TM gives GeMn₃ (Pm3̄n, no. 223) (remark: doubtful) a formation energy of -0.09 eV per atom.

MS2 gives TaNbN (Cm) (remark: doubtful: it includes the strain energy of another functional's geometry) a formation energy of -0.98 eV per atom.

vdW-DF3-opt2 gives indium monophosphide (P4₂/mnm, no. 136) (remark: doubtful: it includes the strain energy of another functional's geometry) a formation energy of -0.12 eV per atom. Experiment gives InP (F-43m) a formation enthalpy of -75 kJ/mol (298 K, thermochemical tables).

HSE predicts that Ir4Rh5 (I4/mmm) (remark: doubtful: it includes the strain energy of another functional's geometry) has a formation energy of -0.02 eV per atom.

OFR2 predicts that InLu₂N₅Sc₂ (C2, no. 5) (remark: doubtful: it includes the strain energy of another functional's geometry) has a formation energy of -1.66 eV per atom.

r²SCAN+D3(BJ)+SOC gives AsBi₂Se (R3̄m, no. 166) (remark: doubtful: it includes the strain energy of another functional's geometry) a formation energy of -0.09 eV per atom.

r²SCAN gives Co₅Cu₃Ni₄ (Cm, no. 8) a formation energy of 0.07 eV per atom.

GGA-PBEsol gives Sc2Zr2Se5S (Pm) a formation energy of -1.57 eV per atom.

OFR2 gives GaIn₈Mg₆ (R3̄, no. 148) (remark: doubtful: it includes the strain energy of another functional's geometry) a formation energy of -0.02 eV per atom.

HSE predicts that Pd₅V₄ (I4/mmm, no. 139) (remark: doubtful: it includes the strain energy of another functional's geometry) has a formation energy of -0.23 eV per atom.

MACE-MPA-0 (machine-learned potential) gives ZrTi3Ta6Si8 (P1) a formation energy of -0.69 eV per atom.

r²SCAN predicts that Sc₄Zr (I4/m, no. 87) has a formation energy of 0.04 eV per atom.

PET-MAD-S 1.6 (machine-learned potential) predicts that Zr3Se4 (C2/m) has a formation energy of -1.55 eV per atom.

PET-OMAD-S (machine-learned potential) predicts that Au₄Pd₃Sc₂ (C2/m, no. 12) has a formation energy of -0.71 eV per atom.

SevenNet-0 (machine-learned potential) predicts that lanthanum orthoantimonate (I4₁/a, no. 88) has a formation energy of -2.37 eV per atom.

r²SCAN gives Sr4Pt2Au (R-3m) a formation energy of -0.76 eV per atom.

PET-MAD-S 1.6 (machine-learned potential) gives Au₂BiSr₂ (P4/mbm, no. 127) a formation energy of -0.84 eV per atom.

optB88-vdW gives Au₃BiSbSn (Cmcm, no. 63) a formation energy of 0.07 eV per atom.

rVV10 gives a nanosheet of Cl₂Lu₂Pb (R3̄m, no. 166) (layer count 1) a formation energy of -1.27 eV per atom.

PET-OMAD-S (machine-learned potential) gives Al₁₂Nb₅TaTi₆ (I4mm, no. 107) a formation energy of -0.33 eV per atom.

r²SCAN+D3(BJ) gives a nanosheet of CoNbTe₂ (P3m1, no. 156) (layer count 1) a formation energy of -0.35 eV per atom.

vdW-DF2 gives Cl₄CsCu₂Tl (I222, no. 23) (remark: doubtful: it includes the strain energy of another functional's geometry) a formation energy of -1.28 eV per atom.

GGA-PBEsol gives Hf₂Ir₈TiZn₄Zr (Imm2, no. 44) a formation energy of -0.59 eV per atom.

GGA-PBEsol predicts that MoWNi4Si6 (Pm) has a formation energy of -0.52 eV per atom.